With PBEsol+U, we obtain for WTiO4 (I-4m2) (under biaxial strain of +2% in the (001) plane) a near-Fermi-level density of states (DOS, window half-width ≈ 0.2 eV) of 0.386 states/eV per atom, a total energy per atom referenced to zero strain of 17.85 meV per atom and a mean in-plane stress σ_∥ (positive = tensile) of 12.66 GPa. Calculations on YCoNi4 (Cmmm) with PBE yield a volume of 13.7 Å³ per atom. With PBEsol, we obtain for Sn7Si9 (R3m) (under biaxial strain of -4.5% in the (0001) plane) a total energy per atom referenced to zero strain of 41.98 meV per atom and a mean in-plane stress σ_∥ (positive = tensile) of -5.875 GPa. Calculations on SiGe5N8 (Cc) (under biaxial strain of -1.6% in the (001) plane) with PBE (remark: doubtful) yield a directionally averaged hole effective mass (harmonic mean) of 1.708 mₑ. Calculations on WMoS3Se (P3m1) (under biaxial strain of +2% in the (0001) plane) with PBE+D3(BJ) yield a directionally averaged hole effective mass (harmonic mean) of 0.647 mₑ, a total energy per atom referenced to zero strain of 11.85 meV per atom and a mean in-plane stress σ_∥ (positive = tensile) of 5.121 GPa. Calculations on Hf2Mo2CN (Cmmm) (keeping the Ti2Mo2CN lattice) with rSCAN yield a near-Fermi-level density of states (DOS, window half-width ≈ 0.2 eV) of 0.559 states/eV per atom. Calculations on HgSnSTe (Amm2) with MS2 yield a near-Fermi-level density of states (DOS, window half-width ≈ 0.2 eV) of 0.275 states/eV per atom and a mean carrier speed at the Fermi energy of 7.519 10⁵ m/s. With r2SCAN, we obtain for Li2Sr (Fd-3m) a formation energy of 0.00 eV per atom. With PBEsol, we obtain for RuFe3Si4 (R3) (+1% biaxial strain parallel to (0001), zero out-of-plane strain) a mean NN distance of 2.293 angstrom, a shortest Si–neighbor distance in the first coordination shell of 2.285 angstrom and a largest Si–ligand distance in the first coordination shell of 2.885 angstrom. With SevenNet-l3i5 (machine-learned potential), we obtain for Rh6PbGe (P-6m2) a formation energy of -0.09 eV per atom. Calculations on GeC5 (P3m1) with PBEsol yield a volume of 7.6 Å³ per atom. With PBEsol, we obtain for Li2ZrN2 (lithium zirconium nitride) (P-3m1) (uniaxially strained by +3% along [11-20]) a lattice parameter a of 3.274 angstrom, a unit-cell edge length c of 5.386 angstrom, a theoretical density of 4.349 g cm⁻³, a mean NN distance of 2.093 angstrom, a shortest Li–neighbor distance in the first coordination shell of 2.060 angstrom and a largest Li–ligand distance in the first coordination shell of 2.287 angstrom. When unstrained Li2ZrN2 (P-3m1) is measured, a = 3.285, c = 5.461 Å (powder diffraction). With PBEsol, we obtain for TaNbN2 (P-6m2) (+4.5% uniaxial strain along [11-20]) a volume of 10.9 Å³ per atom. With PBE, we obtain for Pb5SnS3Se3 (Cm) a formation energy of -0.54 eV per atom. Calculations on Zr3Si3N8 (C2) (at 4 GPa) with PBEsol yield a volume of 11.5 Å³ per atom. With PBEsol, we obtain for zinc blende SnGe (remark: without LO-TO splitting) a highest phonon wavenumber at q = 0 (without LO–TO splitting) of 229 cm-1. Calculations on AlTaN2O (Fmmm) with MACE-MPA-0 (machine-learned potential) (remark: without LO-TO splitting) yield a highest phonon wavenumber at q = 0 (without LO–TO splitting) of 945 cm-1. Calculations on In2SeS (R3m) with HSE06@PBE yield a calculated direct band gap of 1.195 eV. Calculations on TaV7N8 (Fmm2) with LAK (remark: doubtful: it includes the strain energy of another functional's geometry) yield a formation energy of -1.25 eV per atom. Calculations on Os3NiSb3As5 (Pm) with PBE yield a theoretical density of 9.959 g cm⁻³, a mean NN distance of 2.514 angstrom, a lattice parameter a of 5.620 angstrom, a cell parameter along the b axis of 3.171 angstrom, a unit-cell edge length c of 12.81 angstrom and a lattice parameter β (conventional cell) of 90.77 deg. With PET-OMat-S (machine-learned potential), we obtain for cubic disilver oxide (under biaxial strain of -0.5% in the (001) plane) (remark: without LO-TO splitting) a highest phonon wavenumber at q = 0 (without LO–TO splitting) of 517 cm-1. Experimentally, unstrained Ag2O (Pn-3m) has a highest zone-centre phonon of 540 cm⁻¹ (powder, 300 K, far-infrared absorption). Calculations on InGa2Al3P6 (Cm) with PBEsol yield a volume of 21.1 Å³ per atom. Calculations on HfSnSi2O8 (Immm) with RPBE yield a directionally averaged hole effective mass (harmonic mean) of 1.718 mₑ. With rev-vdW-DF2, we obtain for NbTi3O8 (P2/m) (remark: doubtful: it includes the strain energy of another functional's geometry) a formation energy of -3.09 eV per atom. With r2SCAN+rVV10, we obtain for TiScO3 (R3c) a near-Fermi-level density of states (DOS, window half-width ≈ 0.2 eV) of 0.241 states/eV per atom, a spin polarization near E_F of 97.58 % and a maximum spin magnetic moment on a single atom of 0.800 μB. Calculations on YCuOS (Pmm2) (+2.4% biaxial strain parallel to (001), zero out-of-plane strain) with MACE-MPA-0 (machine-learned potential) (remark: without LO-TO splitting) yield a highest phonon wavenumber at q = 0 (without LO–TO splitting) of 355 cm-1. Calculations on CdAlInTe4 (I-4) (at 1 GPa) with PBEsol yield a lattice parameter a of 6.067 angstrom, a unit-cell edge length c of 12.12 angstrom, a theoretical density of 5.692 g cm⁻³, a mean NN distance of 2.675 angstrom, a shortest Cd–neighbor distance in the first coordination shell of 2.806 angstrom and a largest Cd–ligand distance in the first coordination shell of 2.806 angstrom. With PET-MAD-S 1.6 (machine-learned potential), we obtain for Th3B2C3 (P2/m) a volume of 15.6 Å³ per atom. Calculations on Bi2O2Se (bismuth oxyselenide) (I4/mmm) with r2SCAN yield a calculated direct band gap of 1.893 eV. Calculations on HfAuGa (P-6m2) (+4.5% biaxial strain parallel to (0001), zero out-of-plane strain) with revPBE yield a near-Fermi-level density of states (DOS, window half-width ≈ 0.2 eV) of 0.490 states/eV per atom. With r2SCAN, we obtain for Ru3Ir2Co (P-3m1) (uniaxially strained by +1.5% along [0001]) a net magnetic moment μ of 0.39 μ_B/atom. Calculations on PbZrO3 (P4mm) with rVV10 yield an electron effective mass m* of 0.33 mₑ.